Compound; Space group; System; Theory; Remark; Result; measured
hexagonal GeSb2Te4; R-3m; -; GGA-PBE; -; atomic volume 30.4 A^3/atom; -
InGaAl2P3As; Amm2; Amm2 chemical order, 100% hetero-pairs; HSE06@PBE; -; calculated band gap 2.05 eV; -
monoclinic ZrO2; -; -; GGA-PBEsol; -; atomic volume 11.6 A^3/atom; volume = 11.73 Å³/atom (298 K, diffraction)
Sn3Ge4Si5; P3m1; -1.5% biaxial strain parallel to (0001); GFN1-xTB (tight binding); -; atomic volume 24.8 A^3/atom; -
BaHfNi4Al6; P6/mmm; under uniaxial strain of -3% in the [1-100] direction; GGA-PBEsol; -; "electronic DOS in a window of about ±0.4 eV centered on the Fermi energy 0.557 states/eV per atom; energy relative to the unstrained structure 5.277 meV per atom; uniaxial normal stress (compression negative) -4.066 GPa"; -
rutile (TiO2); -; -3% biaxial strain parallel to (110); WC; -; calculated band gap 1.87 eV; unstrained TiO2 (rutile, P42/mnm): band gap = 3.03 eV (direct forbidden)
YAlO3; R32; -; MACE-MPA-0+D3(BJ) (machine-learned potential); -; "elastic constant C44 73.98 GPa; ν_H 0.311; longitudinal sound speed in the polycrystalline material 7.773 km/s; transverse sound velocity v_t of the polycrystalline aggregate 4.074 km/s; Debye temperature from elastic constants 600.9 K"; YAlO3 (perovskite structure, Pnma): longitudinal speed of sound = 8.12 km/s (polycrystal), transverse speed of sound = 4.57 km/s (polycrystal)
Y2O2Te; I4/mmm; -; SevenNet-l3i5+D3(BJ) (machine-learned potential); without LO-TO splitting; highest optical phonon frequency at Γ 493 cm⁻¹; -
SnWS4; P2/m; on the lattice of SnWSe4; rev-vdW-DF2; doubtful; electronic DOS in a window of about ±0.2 eV centered on the Fermi energy 0.206 states/eV per atom; -
V2SSe3; -; ultrathin sheet; PW91; doubtful; vacuum work function 5.46 eV; -
Hf2SSe3; P3m1; +2% biaxial strain in the (0001) plane, other dimensions held; HSE; -; calculated band gap 1.27 eV; unstrained Hf2SSe3 (alloy, P-3m1): band gap = 1.35 eV (300 K, optical absorption edge)
2H-WS2; P6_3/mmc; under 0.5 GPa; LDA; -; calculated direct band gap 1.812 eV; WS2 (P63/mmc) at ambient pressure: smallest direct gap = 1.98 eV (300 K, A exciton transition energy, exciton binding not added)
ZrMoRuAu; F-43m; under 2 GPa; GGA-PBE; -; atomic volume 17.2 A^3/atom; -
AgCdVO4; Pnma; under uniaxial strain of -1.2% in the [001] direction; SevenNet-0 (machine-learned potential); -; atomic volume 14.0 A^3/atom; unstrained AgCdVO4 (Pnma): volume = 13.29 Å³/atom (diffraction)
Ba2HfO4; I4/mmm; -2% uniaxial strain along [001]; GGA-PBE; -; "energy relative to the unstrained structure 3.504 meV per atom; uniaxial normal stress (compression negative) -3.280 GPa"; -
Li4TaBiV2O12; R3; under biaxial strain of +2.4% in the (0001) plane, other dimensions fixed; MACE-MPA-0 (machine-learned potential); -; "energy relative to the unstrained structure 8.036 meV per atom; average of the two in-plane principal stresses (tension taken as positive) 4.740 GPa"; -
NbGa2; P6/mmm; -; LDA; -; calculated band gap 0.00 eV; -
In2GaAl3Sb3As3; Cm; -; SevenNet-l3i5 (machine-learned potential); -; lowest zone-center optical phonon frequency (negative if imaginary) 50.51 cm⁻¹; -
Au2ClBr; I4_1md; -3.6% biaxial strain parallel to (001); GGA-PBE; -; atomic volume 29.1 A^3/atom; -
Ta2NbC3; I4/mmm; -; AM05; -; electronic DOS in a window of about ±0.2 eV centered on the Fermi energy 0.277 states/eV per atom; -
VRuO4; Cmmm; -1% biaxial strain parallel to (001); CHGNet 0.3.0 (machine-learned potential); doubtful: it relaxed to a cell whose proportions differ from the given one's by over 8%; atomic volume 10.5 A^3/atom; -
LiZnPO4; Pnma; -; SevenNet-0 (machine-learned potential); -; "G_Hill 34.31 GPa; polycrystalline Young's modulus (Hill) 91.72 GPa; ν_H 0.337; longitudinal sound speed in the polycrystalline material 6.083 km/s; transverse sound velocity v_t of the polycrystalline aggregate 3.017 km/s; Debye temperature from elastic constants 459.9 K"; -
LaCo5; Cccm; -; GGA-PBEsol; -; magnetization M 1.09 Bohr magnetons per atom; LaCo5 (CaCu5 type, P6/mmm): saturation moment per atom = 1.18 μB (4.2 K)
In2O3; R-3c; under 15 GPa; GGA-PBEsol; -; calculated direct band gap 1.616 eV; In2O3 (Ia-3) at ambient pressure: band gap = 2.6 eV